Computed values

* monoclinic AuSnSb (C2): DFT-r2SCAN mean atomic volume 29 Å3/atom
* ScTiSnN (P-3m1): SCAN+rVV10 mean atomic volume 15 Å3/atom
* triclinic C26H8I2F14N2O4 (P-1): SevenNet-l3i5+D3(BJ) (machine-learned potential) mean atomic volume 12 Å3/atom
* rhombohedral Pb3SnMgTe5 (R3m), -2% axial strain in the [11-20] direction: DFT-r2SCAN mean atomic volume 33 Å3/atom
* monoclinic Co2Ag2Cu3 (Cm): DFT-HSE06 (remark: doubtful) mean atomic volume 14 Å3/atom
* NaBa2O6At (Fm-3m), -3.6% uniaxial strain along [001]: PET-MAD-S 1.6 (machine-learned potential) mean atomic volume 15 Å3/atom
* RhPt5 (P4/mmm), +3% biaxial strain in the (001) plane: DFT-PBEsol mean atomic volume 15 Å3/atom
* orthorhombic PbZrO3 (Amm2): DFT-HSE06 mean atomic volume 15 Å3/atom [experiment: volume 14.36 Å³/atom (diffraction)]